Calculated properties

Calculations on CdHgSe2 [Cm, No. 8] ((001) in-plane biaxial strain of +1.5%) with Stillinger-Weber (force field) yield an atomic volume of 28.4 Å3/atom.
In the lab, NbRu2Al (Fm-3m) shows a volume of 14.43 Å³/atom (diffraction). Calculations on NbRu2Al [Fm-3m, No. 225] with optB88-vdW yield an atomic volume of 14.9 Å3/atom.
With SCAN, we obtain for ZrTiNi4Si4 [Cmmm, No. 65] an atomic volume of 13.0 Å3/atom.
In experiments on unstrained ZrN (Fm-3m), the volume is 11.99 Å³/atom (diffraction). Calculations on B1 ZrN ((110) in-plane biaxial strain of -0.8%) with OFR2 yield an atomic volume of 11.8 Å3/atom.
With SevenNet-0 (machine-learned potential), we obtain for CsSrCO3F [P-6m2, No. 187] a bulk modulus of 42 GPa.
Calculations on EuCo2P2 [I4/mmm, No. 139] with PBEsol yield a formation energy per atom of -1.03 eV per atom.
Calculations on GeSi3 [I-42d, No. 122] with PBEsol yield an atomic volume of 20.6 Å3/atom.
Calculations on Sb2Se2Te [R-3m, No. 166] (shear strain of +4.5% between the [11-20] and [0001] directions) with MACE-MPA-0+D3(BJ) (machine-learned potential) yield a strain energy of 4.354 meV per atom and a τ of 1.079 GPa.
With PBEsol, we obtain for Cd4MgZnSe5Te [Cm] (-2% biaxial strain in the (001) plane) (remark: without LO-TO splitting) an ω_max(Γ) of 304 cm⁻¹.
Measurements on Bi2S3 (Pnma) find a smallest direct gap of 1.7 eV (electrodeposited film). Calculations on bismuthinite (Bi2S3) [Pnma, No. 62] (shear strain of +3.6% between the [010] and [100] directions) with LDA (VWN) yield a calculated direct gap Eg,dir of 1.321 eV.
With rSCAN, we obtain for CsYTe2 [P-3m1, No. 164] a calculated band gap of 1.69 eV.
Calculations on Nb4Ru3Mo2 [P-3m1, No. 164] with MACE-MPA-0 (machine-learned potential) yield a shear modulus (VRH average) of 84.66 GPa, a Young's modulus E in the Hill approximation of 228.7 GPa, an elastic stiffness c11 of 379.5 GPa, an elastic stiffness c12 of 218.5 GPa, an elastic stiffness c13 of 201.9 GPa and an elastic stiffness c33 of 308.8 GPa.
As measured, unstrained ZrSi (Cmcm) has a volume of 17.49 Å³/atom (diffraction). With HISS, we obtain for β-ZrSi ((010) in-plane biaxial strain of +3%) an atomic volume of 18.2 Å3/atom.
With HSE06, we obtain for Rb2IBrF2 [Cmcm, No. 63] a calculated band gap of 3.08 eV.
Calculations on ZrRuIr6 [P4/mmm] with PBEsol yield a resistivity ρ at 300 K of 14.6 micro-ohm cm.
Calculations on Al5P2As2Sb [Imm2, No. 44] (under 2 GPa) with AM05 yield a calculated band gap of 0.85 eV.
Calculations on Ti2RhZn [Fm-3m, No. 225] with HSE06 yield an atomic volume of 15.0 Å3/atom.
Calculations on NaZr2SbTe2 [R-3m] with HSE06 yield a formation energy per atom of -0.98 eV per atom.
Calculations on VInO3 [R-3, No. 148] with CHGNet 0.3.0 (machine-learned potential) yield a lowest optical phonon frequency at Γ (imaginary shown as negative) of 94.02 cm⁻¹.
With B3LYP, we obtain for HgCdTe2 [Pmc21, No. 26] a calculated direct gap Eg,dir of 0.945 eV.
Calculations on NaMoO2 [R-3m, No. 166] with LDA yield a mean density of states in a window of roughly ±0.2 eV centred on EF of 0.255 states/eV per atom and an average vF of 6.377 10⁵ m/s.
With PET-OMAD-S (machine-learned potential), we obtain for Cu2GeS2Se [Imm2, No. 44] (remark: without LO-TO splitting) an ω_max(Γ) of 371 cm⁻¹.
Calculations on NbSi5Mo2Ru4 [I4/mmm, No. 139] with PET-OMAD-S (machine-learned potential) yield an elastic stiffness c44 of 102.1 GPa, a Poisson's ratio νH in the Hill approximation of 0.328, a longitudinal sound velocity vl (polycrystalline) of 6.566 km s⁻¹, an aggregate shear-wave velocity VS of 3.322 km s⁻¹ and a Debye temperature ΘD from the average sound velocity of 468.2 K.
Calculations on K4CdAs2 [R-3m, No. 166] with PET-OMAD-S (machine-learned potential) yield a formation energy per atom of -0.39 eV per atom.
Calculations on RbGaBrCl2 [P1, No. 1] with LDA (remark: doubtful: it includes the strain energy of another functional's geometry) yield a formation energy per atom of -1.55 eV per atom.
With PET-OMAD-S (machine-learned potential), we obtain for Sc8Zr2ZnHg [I4/mmm, No. 139] (+2% uniaxial deformation along [110], cell otherwise fixed) a lowest optical phonon frequency at Γ (imaginary shown as negative) of 58.23 cm⁻¹.
Calculations on rhombohedral BiAlO3 [R3c] (+4.5% shear strain between [1-100] and [11-20]) with HSE06 yield a calculated band gap of 3.91 eV.
With r²SCAN-L, we obtain for LiAu2Si [Fm-3m, No. 225] a formation energy per atom of -0.18 eV per atom.
With r2SCAN, we obtain for PdAuIn2 [P4/mmm, No. 123] a mean density of states in a window of roughly ±0.2 eV centred on EF of 0.256 states/eV per atom and an average vF of 10.97 10⁵ m/s.
With LDA, we obtain for Pd9Al2Cd [P-3m1, No. 164] a formation energy per atom of -0.50 eV per atom.
With MACE-MPA-0 (machine-learned potential), we obtain for Ti3Cu [Pm-3n] a longitudinal sound velocity vl (polycrystalline) of 5.802 km s⁻¹, an aggregate shear-wave velocity VS of 3.129 km s⁻¹ and a Debye temperature ΘD from the average sound velocity of 416.7 K.
Calculations on AlGaTeSe2 [Cm, No. 8] with rVV10 yield an atomic volume of 26.1 Å3/atom.